MACE-MPA-0 (machine-learned potential) gives a neutral In monovacancy (site 2 of 3) in Au4In7Bi [P-43m] (24-atom cell, μi = μi(pure element)) a defect formation enthalpy ΔHf of 0.9 eV.
GGA-PBEsol gives Cs2ScCoBr6 [P-3m1] (remark: without LO-TO splitting) a highest phonon wavenumber at q = 0 (without LO–TO splitting) of 241 cm⁻¹.
DFT-LDA predicts that the (11-20) surface of CrAlF6 [R-3] (12.4 Å film) has a magnetic moment of 0.4 Bohr magnetons per atom.
GGA-PBEsol predicts that the (100) surface of Fe3RhPd2 [Cmmm] (3.8 Å film) has a vacuum work function of 4.8 eV.
N12 gives a neutral Hf-on-Ni antisite in HfNiGe2 [P4/nmm] (32-atom simulation cell) a mean density of states in a window of roughly ±0.4 eV centred on EF of 0.516 states/eV per atom.
HSE06 hybrid DFT gives substitutional F on the O site (next to 2 Bi and 1 In) in InBiO4 [P2/c] (1 out of 16) a calculated max. energy gap near EF of 1.522 eV and a calculated highest occupied to lowest unoccupied eigenvalue gap of 0.000 eV.
PBEsol+D3 predicts that the (110) surface of Be2SeTe [I-42d] (11.4 Å film) (remark: doubtful: it includes the strain energy of another functional's geometry) has a surface energy γ of 0.7 J/m^2.
GGA-PBEsol predicts that the (110) facet of HfZrRuCo [F-43m] (9.0 Å slab) has a magnetic moment of 0.0 Bohr magnetons per atom.
r2SCAN meta-GGA predicts that PdAu2Sn2 [C2/c] has a cell volume per atom of 20 Å³ per atom.
HSE06 hybrid DFT gives substitutional S on the F site in Fr2NaRhF6 [Fm-3m] (1 out of 18) (remark: doubtful) a calculated max. energy gap near EF of 1.663 eV, a total magnetic moment per cell of 1 μ_B and a largest single-site spin moment (m_max) of 0.543 μ_B.
HSE06 hybrid DFT gives the (11-20) facet of AuGa [P63/mmc] (9.6 Å slab) (remark: doubtful: it includes the strain energy of another functional's geometry) a surface energy γ of 0.9 J/m^2.
RS-DDH predicts that NaLa2TlS4 [P2/m] has a calculated bandgap of 2.4 eV.
HSE06+D3(BJ) gives a neutral Ti monovacancy (site 1 of 2) in TaTi2Sn2Se10 [P3m1] (45-atom cell, μi = μi(pure element)) (remark: doubtful: it includes the strain energy of another functional's geometry) a defect formation enthalpy ΔHf of 5.2 eV.
EV93 predicts that Ni2InZn [I4/mmm] has a mean density of states in a window of roughly ±0.4 eV centred on EF of 0.560 states/eV per atom.
r2SCAN meta-GGA gives neutral H at an interstitial site in ZrTa2NbN4 [P-6m2] (32-atom simulation cell) a mean density of states in a window of roughly ±0.4 eV centred on EF of 0.232 states/eV per atom.
HSE06 hybrid DFT gives a neutral Se vacancy (site 1 of 2) in Sr5SSe4 [I4/mmm] (30-atom cell) a calculated max. energy gap near EF of 1.904 eV, a calculated highest occupied to lowest unoccupied eigenvalue gap of 0.600 eV, a total magnetic moment per cell of 0.000 μ_B and a largest single-site spin moment (m_max) of 0.000 μ_B.
PBEsol+DMFT predicts that Al substituting for Ti in AlB2-type TiB2 [P6/mmm] (1 in 8) has a largest screened d-shell local moment in the paramagnetic phase of 0.061 μ_B and a largest instantaneous d-shell moment m_inst of 1.559 μ_B.
HSE06 hybrid DFT predicts that substitutional As on the Ru site (site 2 of 2) in nine-layer rhombohedral BaRuO3 (1 out of 6) has a ΔE_sub of -1.4 eV.
LDA (VWN) predicts that the (100) facet of VNi3 [Pmmn] (8.1 Å slab) (remark: doubtful: it includes the strain energy of another functional's geometry) has a surface energy γ of 2.7 J/m^2.
r2SCAN meta-GGA gives a neutral Cl monovacancy in Cs2BrClF2 [I4mm] (30-atom simulation cell) a total magnetic moment per cell of 1 μ_B and a largest single-site spin moment (m_max) of 0.517 μ_B.
HSE06 hybrid DFT predicts that Pr2O2Te [I4/mmm] (remark: doubtful) has a calculated bandgap of 2.6 eV. Measurements on Pr2O2Te (I4/mmm) find an optical gap of 2.6 eV (roughly, at an unstated temperature, from a diffuse-reflectance Tauc plot, on a powder).
GGA-PBEsol gives the (101) facet of Zr5MoRh4 [P4/mmm] (12.9 Å slab) a vacuum work function of 4.0 eV.
r2SCAN meta-GGA predicts that the (100) surface of Sc2Cu2Sn [P4/mbm] (7.1 Å film) has a surface energy γ of 1.5 J/m^2.
r2SCAN meta-GGA predicts that a neutral Cu monovacancy (site 3 of 3) in Ca2Cu4GaSi3 [P-4m2] (30-atom simulation cell) has a mean radial shift ⟨Δr⟩ of the defect's first neighbours (negative if inward) of -0.048 Å and a maximum atomic displacement in the host lattice of 0.284 Å.